Calculated properties

HSE06 gives potassium bismuth indium oxide (KBi₂InO₆) (R3, #146) a computed least direct gap of 2.46 eV. r2SCAN+rVV10 gives ZrO(C₄O₄) (P1, #1) a computed least direct gap of 2.77 eV. HSE06+D3 predicts that Hg₂I₃Cl (C2, #5) has a computed least direct gap of 2.28 eV, a density of 6.34 g/cm³ and an energy above competing phases of 23 meV/atom. HSE06+D3 predicts that yttrium gallium selenide (YGaSe₃) (Cmc2₁, #36) has a computed least direct gap of 2.09 eV, a density of 5.01 g/cm³ and an energy above competing phases of 69 meV/atom. HSE06 predicts that rubidium titanium fluoride (RbTiF₅) (Pmmn, #59) has a computed least direct gap of 6.27 eV. Experimentally, K2HgI4 (phase not stated) has a density of 4.29 g/cm³ (298 K). HSE06 gives potassium mercury iodide (K₂HgI₄) (P4̄m2, #115) a computed least direct gap of 1.68 eV, a density of 3.90 g/cm³ and an energy above competing phases of 54 meV/atom. HSE06 gives LiB6C (Amm2) a computed least direct gap of 2.35 eV. HSE06 gives TaBO₄ (tantalum borate) (I4₁/a, #88) a computed least direct gap of 4.92 eV. r2SCAN gives K₃Nb₃O₆(BO₃)₂ (P31m, #157) a computed least direct gap of 2.94 eV. In experiments on MgSiAs2 (I-42d), the band gap is 1.83 eV. HSE06 predicts that chalcopyrite magnesium silicon arsenide (I4̄2d, #122) has a computed least direct gap of 1.80 eV. HSE06 predicts that Mg₂SBr₂ (P3̄m1, #164) has a computed least direct gap of 5.23 eV. r2SCAN gives LiLaOTe (P4/nmm, #129) a computed least direct gap of 2.85 eV. HSE06 predicts that Sb₂O₂BrCl (P1̄, #2) has a computed least direct gap of 3.49 eV. HSE06 gives LaH2Se2Cl (P21/m) a computed least direct gap of 3.06 eV. HSE06 gives radium cadmium arsenide (RaCd₂As₂) (P3̄m1, #164) a computed least direct gap of 0.51 eV. HSE06 predicts that GeSiHI (P3m1, #156) has a computed least direct gap of 1.59 eV.